Task: estimate the GGA-PBEsol result for ZrCoNiZn (#22) (remark: doubtful: it relaxed to a cell whose proportions differ from the given one's by over 8%).
Answer: cell volume per atom 13.4 Å3/atom

Task: estimate the HSE result for Pt2Si (I4/mmm) (+3.6% biaxial strain in the (100) plane).
Answer: cell volume per atom 15.7 Å3/atom
Experiment gives unstrained Pt2Si (I4/mmm) a volume of 15.49 Å³/atom (diffraction).

Q: What does GGA-PBEsol give for CuNi5Sb2 (#139)?
A: The cell volume per atom is 12.7 Å3/atom.

Task: estimate the r²SCAN result for SrCu2GeTe4 (#121) (remark: doubtful: it relaxed to a cell whose proportions differ from the given one's by over 8%).
Answer: cell volume per atom 30.2 Å3/atom

Q: What does PET-MAD-S 1.6 (machine-learned potential) give for In5N3PAs (#160)?
A: The cell volume per atom is 19.6 Å3/atom.

Task: estimate the PET-OMat-S (machine-learned potential) result for URuGa (P-62m).
Answer: cell volume per atom 18.2 Å3/atom

Q: What does SevenNet-l3i5 (machine-learned potential) give for ScLu5N6 (#12)?
A: The cell volume per atom is 13.1 Å3/atom.

Q: What does r2SCAN+rVV10 give for PbO (F-43m)?
A: The cell volume per atom is 21.7 Å3/atom.
As measured, PbO (P4/nmm) has a volume of 19.64 Å³/atom (diffraction).

Q: What does GFN1-xTB (tight binding) give for tungsten triselenide (#221)?
A: The cell volume per atom is 29.5 Å3/atom.

Q: What does GGA-PBEsol give for Au2Ag2Ga (#15)?
A: The cell volume per atom is 16.6 Å3/atom.

Task: estimate the DFT-LDA result for HfFe4Ag (F-43m).
Answer: cell volume per atom 12.5 Å3/atom

Q: What does GGA-PBEsol give for LaFeSn2 (#63)?
A: The cell volume per atom is 23.4 Å3/atom.

Task: estimate the HSE result for Ag3PSe4 (#31) (biaxially strained by -3% in the (001) plane) (remark: doubtful: this method may have relaxed the cell to another structure than the given one).
Answer: cell volume per atom 24.5 Å3/atom

Task: estimate the CHGNet 0.3.0 (machine-learned potential) result for chalcopyrite silver indium disulfide ([110] axis strained uniaxially by -0.5%).
Answer: cell volume per atom 25.2 Å3/atom
When unstrained AgInS2 (I-42d) is measured, the volume is 24.16 Å³/atom (diffraction).

Task: estimate the PET-OMat-S (machine-learned potential) result for PtAl4Ge (#123).
Answer: cell volume per atom 18.2 Å3/atom

Q: What does PET-MAD-S 1.6+D3(BJ) (machine-learned potential) give for ε-iron monosilicide (#198) ([110] axis strained uniaxially by -1.5%)?
A: The cell volume per atom is 10.5 Å3/atom.